Calculated properties

BaCaMg4Sb2Bi2 (Cm) by PBEsol (remark: doubtful) → static εr 18.9
Cs3LaSc2S6 (Cm) by PBEsol → static εr 15.4
TiIrP (F-43m) by PBEsol → static εr 24.6
Ba4H4IBr3 (I4mm) by r²SCAN → static εr 9.5
Si3GeO8 (P1) by PBEsol → static εr 4.3
wurtz-kesterite Cu2ZnSiS4, +2% [100] uniaxial strain, lateral dimensions fixed by PBEsol → static εr 9.8
Zn5Se3STe (Cm), biaxial ε∥ = +1%, (001) plane by r²SCAN → static εr 9.8
NaBi2TaO6 (R3), biaxial ε∥ = -1.5%, (10-10) plane by PBEsol → static εr 27.8
Ruddlesden–Popper Sr4Ti3O10, biaxial ε∥ = -1%, (001) plane by PBEsol → static εr 122.2; vs experiment: unstrained Sr4Ti3O10 (Ruddlesden-Popper n=3, I4/mmm): static permittivity 76.1 (ceramic, 300 K, dielectric measurement)
CsZnAlF6 (P312) by PBEsol → static εr 5.6
CsRb3Te2 (P-4m2) by PBEsol → static εr 6.1
Ca3PBr3 (Pm-3m), uniaxial strain ε = -1% along [001] by LDA (remark: doubtful) → static εr 11.3
BTaO4 (F-43m) by LDA → static εr 4.7
Na2ZnSnSe2S2 (C2) by PBEsol (remark: doubtful) → static εr 8.2
beta-TeO3 by r2SCAN+D3(BJ) → static εr 12.5
RbKAuAs (P2_1/m), biaxial ε∥ = -0.75%, (010) plane by r²SCAN (remark: doubtful) → static εr 11.3